In the lab, unstrained CuGaO2 (R-3m) shows a volume of 11.32 Å³/atom (diffraction).
Task: estimate the PET-OMAD-S (machine-learned potential) result for 2H-copper gallium oxide (P6_3/mmc) (biaxial ε∥ = -1%, (0001) plane).
Answer: V/N 10.7 Å³ per atom

Task: estimate the DFT (PBEsol) result for TiCuNiAl (P4mm).
Answer: V/N 12.9 Å³ per atom